C16H12N8PdPtS4 (C2/m): theory against experiment

Volume. Calculations give 13.57 Å³/atom with r²SCAN+rVV10. In the lab it is 14.33 Å³/atom (298 K, diffraction).